Computed values

HISS predicts that the (10-11) surface of Ni2Se3 in R-3c (5.0 Å film) (remark: doubtful: it includes the strain energy of another functional's geometry) has a surface energy of 0.45 J m⁻². DFT-r2SCAN predicts that neutral antisite aluminum on the gold sublattice (Al_Au) (9-fold site) in monoclinic Sr2Au2Al in C2/m (30-atom cell) has an electronic density of states near the Fermi level (within about 0.4 eV) of 0.595 states/eV per atom. optB88-vdW predicts that an arsenic dopant on a selenium site (As_Se) (site 1 of 2) in trigonal Pt3S2Se2Te2 in P3m1 (1 in 8) (remark: doubtful: it includes the strain energy of another functional's geometry) has a ΔE_sub of 0.36 eV. DFT-PBEsol predicts that monoclinic Co2Pd3Mn4 in C2/m has a volume of 13.0 Å³ per atom. DFT-r2SCAN predicts that Pb substituting for Bi (site 1 of 2) in Ca8Bi5S in I-4 (1 in 10) has an electronic density of states near the Fermi level (within about 0.4 eV) of 0.346 states/eV per atom. DFT-HSE06 gives a (001)-oriented surface of orthorhombic AuIn in Cmcm (10.7 Å film) (remark: doubtful: it includes the strain energy of another functional's geometry) a surface energy of 0.78 J m⁻². DFT-PBEsol predicts that RhPtNiAl3 in P4mm has an electronic density of states near the Fermi level (within about 0.4 eV) of 0.389 states/eV per atom. MACE-MPA-0 (machine-learned potential) gives a neutral selenium-site vacancy (V_Se) in a sheet of Ta2MoS5Se (36-atom cell, from the pure elements) a defect formation enthalpy ΔHf of 2.02 eV. DFT-PBEsol gives triclinic Zn4NiP7 in P1 (far pair) a computed highest occupied to lowest unoccupied eigenvalue gap of 0.000 eV. DFT-HSE06 predicts that a (110)-oriented surface of cubic Rb2AgRhCl6 in Fm-3m (10.5 Å film) has a computed bandgap energy of 1.65 eV. HISS+SOC predicts that a (010)-oriented surface of orthorhombic K2PdS2 in Cmc21 (11.5 Å film) has an electron affinity χ of 2.24 eV. DFT-PBEsol gives a (11-20)-oriented surface of rhombohedral Ge4C in R-3m (5.6 Å film) an electronic density of states near the Fermi level (within about 0.2 eV) of 0.330 states/eV per atom. HISS predicts that a fluorine dopant on a nitrogen site (F_N) (next to 3 Mo and 2 Zr) in hexagonal ZrMoN2 in P-6m2 (1 in 16) has an electronic density of states near the Fermi level (within about 0.4 eV) of 0.232 states/eV per atom. HISS gives a (110)-oriented surface of tetragonal Sc5MnCu4 in P4/mmm (6.7 Å film) (remark: doubtful) a spin polarization near EF of 2.14 %. DFT-HSE06 predicts that a phosphorus dopant on an oxygen site (P_O) (site 2 of 3) in orthorhombic ordered Cd0.75Zn0.25O in Pmn21 (1 in 16) has a computed maximum gap around the Fermi energy of 0.770 eV, a computed highest occupied to lowest unoccupied eigenvalue gap of 0.770 eV, a net spin magnetic moment per cell of 1 μ_B and a largest atomic spin magnetic moment of 0.384 μ_B. Measurements on undoped Cd0.75Zn0.25O (alloy, Fm-3m) find an optical gap of 2.8 eV. rev-vdW-DF2 predicts that neutral antisite nickel on the zirconium sublattice (Ni_Zr) in cubic ordered Hf0.5Zr0.5Ni2 in F-43m (24-atom cell) has an electronic density of states near the Fermi level (within about 0.4 eV) of 0.843 states/eV per atom. DFT-r2SCAN predicts that a neutral antimony interstitial (Sb_i) in cubic La3Sb in Pm-3m (32-atom cell) has a greatest distance moved by any host atom of 1.318 Å. DFT-r2SCAN gives orthorhombic LaYbSe2S in Cmc21 a compression modulus of 69 GPa. optPBE-vdW gives hexagonal Zr4ZnInC2 in P-6m2 an electronic density of states near the Fermi level (within about 0.4 eV) of 0.584 states/eV per atom. HISS predicts that a (110)-oriented surface of cubic Rb3CrH6 in Fm-3m (12.3 Å film) has an IP of 5.36 eV. DFT-HSE06 predicts that a neutral magnesium-site vacancy (V_Mg) (site 1 of 2) in rhombohedral Mg5ZnO6 in R32 (48-atom cell) has a computed maximum gap around the Fermi energy of 3.557 eV, a computed highest occupied to lowest unoccupied eigenvalue gap of 0.000 eV, a net spin magnetic moment per cell of 0.000 μ_B and a largest atomic spin magnetic moment of 0.399 μ_B. optPBE-vdW gives trigonal Nb3Mn8Si in P3m1 (remark: doubtful) an electronic density of states near the Fermi level (within about 0.4 eV) of 1.343 states/eV per atom, a spin polarization near EF of 4.00 % and a largest atomic spin magnetic moment of 1.181 μ_B. PBEsol0 predicts that layered perovskite strontium pyroniobate in Cmc21 has a computed bandgap energy of 4.87 eV. When Sr2Nb2O7 (Cmc21) is measured, the band gap is 4.0 eV (layered perovskite). DFT-PBEsol predicts that monoclinic Al5P2As2Sb in Cm has a lowest optical-branch frequency at the BZ center (negative for an imaginary mode) of 62.94 cm^-1.